Calculated properties

[HSE06@PBE] HfSn3Se8, sheet: electron affinity χ = 5.6 eV
[DFT-LDA] monoclinic InScO3 [C2/m], (100) slab, 5.7 Å slab: electron affinity χ = 4.4 eV
[HSE06@PBE] alpha-quartz SiO2 [P3_121], (0001) slab, 11.0 Å slab: electron affinity χ = 4.2 eV [experiment: SiO2 (amorphous): electron affinity = 0.9 eV (298 K)]
[HSE06 hybrid DFT] rhombohedral Al2AsSb [R3m], (11-20) slab, 6.3 Å slab: electron affinity χ = 4.8 eV
[HSE06@PBE] monoclinic HfZrO4 [P2_1/m], (001) slab, 14.3 Å slab (remark: doubtful: the cells may differ in a second way, such as a distortion that only some of them made, so their differences needn't come from the stated change): electron affinity χ = 1.4 eV
[GGA-PBEsol] chalcopyrite CuGaSe2, (110) slab, 3.9 Å slab: electron affinity χ = 3.7 eV [experiment: CuGaSe2 (I-42d): electron affinity = 4 eV]
[HSE06@PBE] monoclinic Sb4SSe2Te3 [Cm], 2D slab, 2 ML (remark: doubtful): electron affinity χ = 4.1 eV
[HSE06@PBE] tetragonal AgGaS2, (110) slab, 8.0 Å slab: electron affinity χ = 3.9 eV
[r2SCAN meta-GGA] monoclinic YScO3 [P2_1/m], (010) slab, 7.5 Å slab: electron affinity χ = 1.2 eV
[DFT-LDA] ScBiSb2Te6, V_Te^0 center (site 2 of 6) in a sheet, 20-atom supercell (remark: doubtful): electron affinity χ = 4.8 eV
[r2SCAN+rVV10] SnGe3 [R3m], (11-20) surface, 4.2 Å film, hydrogen-capped: electron affinity χ = 3.3 eV
[r2SCAN meta-GGA] GaSe, 2D slab: electron affinity χ = 3.6 eV
[WC] zircon-type ZrSiO4, (110) slab, 9.4 Å slab: electron affinity χ = 3.6 eV
[DFT-LDA] orthorhombic Ga4AlSb5 [Imm2], (100) slab, 6.6 Å slab: electron affinity χ = 4.8 eV
[GGA-PBE] monoclinic Sn4SeS3 [Pm], 2D slab, layer count 1 (remark: doubtful): electron affinity χ = 3.2 eV
[HSE06@PBE] orthorhombic Sn2SSe [Amm2], 2D slab, 2 ML (remark: doubtful): electron affinity χ = 3.2 eV
[PW91] orthorhombic MgZn3O4 [Amm2], (010) slab, 7.9 Å slab: electron affinity χ = 5.8 eV
[LAK] monoclinic CdSnO3 [C2/m], (001) slab, 7.0 Å slab: electron affinity χ = 6.3 eV
[r2SCAN+D3(BJ)] chalcopyrite BeSnP2, (110) slab, 3.8 Å slab: electron affinity χ = 4.4 eV
[DFT-LDA] tetragonal HfTiSe4 [I4_1/amd], (110) slab, 9.3 Å slab: electron affinity χ = 5.4 eV
[PBE+D3(BJ)] monoclinic In2GaSe2S [Cm], 2D slab, 2 ML (remark: doubtful): electron affinity χ = 4.3 eV
[GGA-PBE] In3GaSe3S, 2D slab (remark: doubtful): electron affinity χ = 4.4 eV
[r2SCAN meta-GGA] trigonal Li2SnN2 [P-3m1], (11-20) slab, 6.5 Å slab: electron affinity χ = 3.4 eV
[DFT-LDA] polar orthorhombic HfO2 [Pca2_1], (010) slab, 10.1 Å slab: electron affinity χ = 4.0 eV [experiment: HfO2 (phase not stated): electron affinity = 2.5 eV]
[r2SCAN meta-GGA] hexagonal Rb2CO3 [P6_3/mcm], (10-11) slab, 4.1 Å slab: electron affinity χ = 0.3 eV
[PBE+D3] orthorhombic GaAl4As5 [Imm2], (100) slab, 6.0 Å slab (remark: doubtful: the cell isn't fully relaxed): electron affinity χ = 4.8 eV
[GGA-PBE] hexagonal Ge3Si [P6_3mc], (10-10) slab, 13.7 Å slab, dangling bonds saturated with H: electron affinity χ = 3.7 eV
[PBE0@PBE] rhombohedral KNO3 [R3m], (11-20) slab, 5.5 Å slab: electron affinity χ = 1.6 eV
[GGA-PBE] hexagonal RbTiPBr2 [P-6m2], (11-20) slab, 6.3 Å slab: electron affinity χ = 3.0 eV
[HSE06@PBE] BiSbSe3, 2D slab: electron affinity χ = 4.8 eV
[GGA-PBE] wurtzite GaN [P63mc], (10-10) surface, 11.2 Å film: electron affinity χ = 4.2 eV [experiment: electron affinity = 4.06 eV ((10-10) face, scanning tunnelling spectroscopy in vacuum)]
[GGA-PBEsol] TiSnSe4 [Imma], (110) surface, 5.2 Å film: electron affinity χ = 5.1 eV